DFT-r2SCAN predicts that Ru$_{2}$GeSi [P4/mmm] (biaxial ε$_{∥}$ = -1%, (110) plane) has a strain perpendicular to the (110) plane of 1.028 %.
EAM (force field) gives CuZr [Cm] (+2% biaxial strain in the (100) plane, other dimensions held) (remark: doubtful: it relaxed to a cell whose proportions differ from the given one's by over 8%) an energy relative to the unstrained structure of 11.18 meV/atom and an average in-plane normal stress (+ tensile, − compressive) of 4.881 GPa.
PBE+D3(BJ) gives stishovite (SiO2) [P42/mnm] (remark: doubtful: it includes the strain energy of another functional's geometry) an E − E(C2221) of -104.6 meV/atom.
PET-OMat-S+D3(BJ) (machine-learned potential) predicts that α-Mg$_{3}$Sb$_{2}$ has a polycrystalline shear modulus in the Voigt-Reuss-Hill approximation of 19.27 GPa, a polycrystalline Young's modulus (Hill) of 51.04 GPa, an elastic constant C$_{11}$ of 76.91 GPa, an elastic constant C$_{12}$ of 43.67 GPa, an elastic constant C$_{13}$ of 29.91 GPa and an elastic constant C$_{33}$ of 77.12 GPa. Experiment gives it a shear modulus of 15.7 GPa (resonant ultrasound spectroscopy) and a Young's modulus of 41 GPa (approximate value).
DFT-PBEsol gives Ga2In3N4As [Imm2] a mean atomic volume of 16 Å³/atom.
PET-OMat-S (machine-learned potential) predicts that Ir$_{3}$RuSi$_{8}$ [Cmmm] has a mean atomic volume of 16 Å³/atom.
MACE-MPA-0 (machine-learned potential) gives ZnHgSeTe [R3m] a mean atomic volume of 30 Å³/atom.
DFT-PBEsol predicts that SnGeCS [R3m] (at 8 GPa) has a volume strain ε$_{V}$ of -9.390 %.
PBE+D3 gives AlInO3 [R3c] a calculated band gap of 2.7 eV.
DFT-PBE gives ZrTi2NiSi4 [Pmm2] a D(E) averaged from about 0.2 eV below to about 0.2 eV above E$_{F}$ of 0.658 states/eV per atom.
DFT-PBE predicts that Zn$_{2}$MgSSe$_{2}$ [P$\bar{3}$m1] has a polycrystalline shear modulus in the Voigt-Reuss-Hill approximation of 36.37 GPa, a polycrystalline Young's modulus (Hill) of 93.25 GPa, an elastic constant C$_{11}$ of 122.1 GPa, an elastic constant C$_{12}$ of 51.17 GPa, an elastic constant C$_{13}$ of 41.25 GPa and an elastic constant C$_{33}$ of 130.3 GPa.
DFT-r2SCAN predicts that Ti2CSn MAX phase [P63/mmc] (remark: without LO-TO splitting) has a maximum zone-center phonon frequency (no LO-TO splitting) of 609 cm^-1.
DFT-PBEsol gives Ti$_{6}$Nb$_{2}$Si$_{7}$Ge [Pmmm] a mean atomic volume of 15 Å³/atom.
DFT (LDA) gives NaInO [P4/mmm] a B$_{0}$ of 66 GPa.
MACE-MPA-0 (machine-learned potential) predicts that V$_{2}$TiTaO$_{8}$ [Cm] has a B$_{0}$ of 149 GPa.
WC predicts that Ti$_{2}$SnBaO$_{6}$ [Amm2] has a lowest q = 0 optical phonon frequency ν$_{opt}$ (minus sign if imaginary) of 68.60 cm^-1.